Computed values

AlTiCN (R3m) by MACE-MPA-0 (machine-learned potential) (remark: without LO-TO splitting) => highest optical phonon frequency at Γ 677 cm⁻¹
vacancy-ordered double perovskite cesium hexaiodotellurate by DFT (PBEsol) (remark: without LO-TO splitting) => highest optical phonon frequency at Γ 163 cm⁻¹
Al2NP (P3m1) by PET-OMAD-S (machine-learned potential) (remark: without LO-TO splitting) => highest optical phonon frequency at Γ 665 cm⁻¹
LiI (lithium iodide) (Fm-3m), uniaxial strain ε = -1% along [001] by MACE-MPA-0 (machine-learned potential) (remark: without LO-TO splitting) => highest optical phonon frequency at Γ 116 cm⁻¹ [experiment: LiI (Fm-3m): highest zone-centre phonon 144 cm⁻¹ (film, far-infrared transmission)]
hexagonal niobium diboride, uniaxial strain ε = -2% along [11-20] by DFT (r2SCAN) (remark: without LO-TO splitting) => highest optical phonon frequency at Γ 847 cm⁻¹
SrSi2 (strontium disilicide) (P-3m1) by DFT (PBE) (remark: without LO-TO splitting) => highest optical phonon frequency at Γ 402 cm⁻¹
macedonite (PTO), at 5 GPa by DFT (PBEsol) (remark: without LO-TO splitting) => highest optical phonon frequency at Γ 598 cm⁻¹ [experiment: PbTiO3 (tetragonal perovskite, P4mm) at ambient pressure: highest zone-centre phonon 626.8 cm⁻¹ (ceramic, 300 K, unpolarised Raman)]
TiMo (Pm-3m) by DFT (PBEsol) (remark: without LO-TO splitting) => highest optical phonon frequency at Γ 249 cm⁻¹